First-principles data

When AgScF4 in P4/mmm (at 8 GPa) is calculated with PBEsol, the cell volume per atom is 15.1 Å³ per atom.

We ran r2SCAN on monoclinic TiNiGe2Si2 in No. 5 and found that its cell volume per atom is 14.3 Å³ per atom.

We ran PBEsol on tetragonal CuO (cupric oxide) in No. 131 (-2% [100] uniaxial strain) and found that its cell volume per atom is 10.6 Å³ per atom. Experiment gives unstrained CuO (C2/c) a volume of 10.11 Å³/atom (diffraction).

We ran PBE on MgPb2TeO6 in Fm-3m (+1% biaxial strain in the (001) plane) and found that its cell volume per atom is 13.3 Å³ per atom. Experimentally, unstrained MgPb2TeO6 (Fm-3m) has a volume of 12.72 Å³/atom (diffraction).